{"compound": "HfTi3Al2C2", "space_group": "P3m1", "method": "DFT (r2SCAN)", "formation enthalpy [eV per atom]": -0.80}
{"compound": "fcc nickel", "system": "at a pressure of 3 GPa", "observed": "Ni (Fm-3m) at ambient pressure: volume 10.94 Å³/atom (293 K, diffraction)", "method": "ADP (force field)", "average volume per atom [Å3/atom]": 10.7}
{"compound": "MoMnP2", "space_group": "P-3m1", "system": "using the CrMnP2 cell parameters", "method": "SCAN", "calculated band-gap energy [eV]": 0.00}
{"compound": "SiGe", "space_group": "Cm", "observed": "Si0.5Ge0.5 (diamond-type random alloy, Fd-3m): highest zone-centre phonon 490 cm⁻¹ (film, 300 K, Raman scattering)", "method": "DFT (r2SCAN)", "remark": "without LO-TO splitting", "ω_max(Γ) [cm⁻¹]": 486}
{"compound": "MgSnP2", "space_group": "P3m1", "method": "revPBE", "average volume per atom [Å3/atom]": 26.7}
{"compound": "W3MoO12", "space_group": "P4mm", "system": "+1.5% biaxial strain parallel to (001)", "method": "DFT (PBEsol)", "remark": "doubtful: the gap is so narrow that the bands may be crossed or inverted", "calculated band-gap energy [eV]": 0.14}
{"compound": "W3ReS8", "space_group": "Pmm2", "system": "under uniaxial strain of -2.4% in the [001] direction", "method": "GFN1-xTB (tight binding)", "remark": "doubtful: it relaxed to a cell whose proportions differ from the given one's by over 8%", "average volume per atom [Å3/atom]": 16.9}
{"compound": "B-α cesium tin iodide", "method": "HSE06@PBE", "calculated smallest direct gap [eV]": 0.828}
{"compound": "Hf3TiAl2C2", "space_group": "P-6m2", "method": "DFT (PBE)", "remark": "doubtful: it includes the strain energy of another functional's geometry", "relative energy E_rel (reference: P3m1 ordering) [meV/atom]": -0.022}
{"compound": "ScCoSi", "space_group": "Pnma", "method": "DFT (PBEsol)", "average volume per atom [Å3/atom]": 14.2}
{"compound": "MnFe2Co", "space_group": "Cmmm", "system": "+4.5% biaxial strain parallel to (100)", "method": "DFT (PBEsol)", "maximum first-shell bond length around iron [angstrom]": 2.460, "out-of-plane strain ε_⊥ for the (100) orientation [%]": -4.380}
{"compound": "Ag9In2Ga", "space_group": "P2/m", "method": "DFT (PBEsol)", "formation enthalpy [eV per atom]": -0.05}
{"compound": "Ta2CrN3", "space_group": "Immm", "method": "SevenNet-l3i5 (machine-learned potential)", "average volume per atom [Å3/atom]": 10.2}
{"compound": "α-manganese telluride", "space_group": "P63/mmc", "method": "PBE+rVV10L", "remark": "doubtful", "density of states within about 0.2 eV of the Fermi energy [states/eV per atom]": 0.173}
{"compound": "Zn2TiGeO6", "space_group": "R3", "system": "using the Zn2SnGeO6 cell parameters", "method": "PBE+U", "remark": "doubtful", "hole effective mass (harmonic mean over directions) [mₑ]": 2.304}
{"compound": "WMoS4", "space_group": "P-6m2", "system": "+2.4% biaxial strain parallel to (0001)", "method": "LDA (VWN)", "hole effective mass (harmonic mean over directions) [mₑ]": 0.583}
{"compound": "In2PSb", "space_group": "R3m", "method": "DFT (PBEsol)", "average volume per atom [Å3/atom]": 29.8}
{"compound": "ZrCoSi2", "space_group": "Pmn21", "method": "DFT (PBEsol)", "density of states within about 0.2 eV of the Fermi energy [states/eV per atom]": 0.443}
{"compound": "FeCo2Se4", "space_group": "C2/m", "method": "SCAN", "density of states within about 0.2 eV of the Fermi energy [states/eV per atom]": 0.398, "near-E_F spin polarization [%]": 13.60, "max. atomic spin moment m_s [Bohr magnetons]": 2.754}
{"compound": "Sn2GePb5", "space_group": "P3m1", "system": "+0.75% uniaxial strain along [0001]", "method": "DFT (PBEsol)", "density of states within about 0.4 eV of the Fermi energy [states/eV per atom]": 0.315, "strain-induced change in total energy [meV/atom]": 0.333, "uniaxial stress (tension positive) [GPa]": 0.222}
{"compound": "NbMoS4", "space_group": "P2/m", "method": "GFN1-xTB (tight binding)", "remark": "without LO-TO splitting", "ω_max(Γ) [cm⁻¹]": 371}
{"compound": "HfSeTe", "space_group": "P3m1", "method": "PBE+D3(BJ)", "compression modulus [GPa]": 32}
{"compound": "SnSi7C8", "space_group": "Cm", "method": "PET-OMat-S+D3(BJ) (machine-learned potential)", "lowest ω_opt(Γ) (< 0 if imaginary) [cm⁻¹]": 121.6}
{"compound": "alpha-lead(II) oxide", "system": "-1% biaxial strain parallel to (001)", "observed": "unstrained PbO (P4/nmm): volume 19.64 Å³/atom (2 K, diffraction)", "method": "r2SCAN+D3(BJ)", "average volume per atom [Å3/atom]": 19.7}
{"compound": "NiIBr", "system": "isolated sheet, biaxial in-plane strain ε = +1%", "method": "DFT (PBE)", "max. atomic spin moment m_s [Bohr magnetons]": 1.342, "strain-induced change in total energy [meV/atom]": 1.489, "mean in-plane stress (σ_xx + σ_yy)/2 (negative in compression) [N/m]": 0.538}
{"compound": "SiGe7", "space_group": "P3m1", "method": "GFN1-xTB (tight binding)", "remark": "doubtful: the gap is so narrow that the bands may be crossed or inverted", "calculated smallest direct gap [eV]": 0.102}
{"compound": "NaBi", "space_group": "P4/mmm", "method": "DFT (PBEsol)", "compression modulus [GPa]": 32}
{"compound": "CsO3Cl", "space_group": "R3m", "system": "using the RbO3Cl cell parameters", "method": "GW (G₀W₀@PBE)", "calculated smallest direct gap [eV]": 8.278}
{"compound": "Al3Ag", "space_group": "Pm-3m", "method": "DFT (PBE)", "density of states within about 0.2 eV of the Fermi energy [states/eV per atom]": 0.347, "mean carrier speed at the Fermi energy [10⁵ m/s]": 12.96, "Hill-averaged shear modulus G_H [GPa]": 20.66, "Young's modulus (Voigt–Reuss–Hill average) [GPa]": 57.15, "elastic stiffness constant C11 [GPa]": 137.1, "elastic stiffness constant C12 [GPa]": 53.30}
{"compound": "CSi7", "space_group": "R3m", "method": "GFN1-xTB (tight binding)", "average volume per atom [Å3/atom]": 19.3}
{"compound": "Fe4Co3Ni", "space_group": "P4/mmm", "method": "AM05", "formation enthalpy [eV per atom]": 0.01}
{"compound": "AlBN2", "space_group": "C2/m", "method": "SevenNet-l3i5 (machine-learned potential)", "remark": "doubtful: it includes the strain energy of another functional's geometry", "formation enthalpy [eV per atom]": -0.84}